{"compound": "HgSc2Se4", "space_group": "P-42m", "method": "revTPSS", "calculated VBM–CBM gap [eV]": 1.1}
{"compound": "Co2Si", "space_group": "Fm-3m", "system": "-1% (001) biaxial strain", "method": "OFR2", "volume [Å³ per atom]": 12, "measured": "unstrained Co2Si (Pnma): volume 10.89 Å³/atom (diffraction)"}
{"compound": "MgAu2ZnAl", "space_group": "P3m1", "method": "AM05", "density of states N(E) averaged over approximately EF ± 0.2 eV [states/eV per atom]": 0.259}
{"compound": "NbTaWMo", "space_group": "Pmmm", "method": "PET-MAD-S 1.6 (machine-learned potential)", "volume [Å³ per atom]": 17}
{"compound": "Sn3Ge2S10", "space_group": "P-3m1", "system": "-2.4% (0001) biaxial strain", "method": "rVV10", "strain energy Es [meV atom⁻¹]": 12.00, "avg. in-plane stress (+ = tension) [GPa]": -3.744}
{"compound": "AgHg2BSe4", "space_group": "Pmn2_1", "method": "B3PW91", "calculated VBM–CBM gap [eV]": 1.3}
{"compound": "Sc3Ni2Zn", "space_group": "P4/mmm", "method": "HSE06", "density of states N(E) averaged over approximately EF ± 0.2 eV [states/eV per atom]": 0.440}
{"compound": "InAl2P2As", "space_group": "Cm", "method": "LDA", "reciprocal of the direction-averaged inverse hole effective mass [m_e]": 0.264, "isotropic shear modulus μ (Hill approximation) [GPa]": 40.62, "Young's modulus (Voigt–Reuss–Hill average) [GPa]": 104.1, "Poisson's ratio (Hill)": 0.281, "empirical-model Hv [GPa]": 6.134}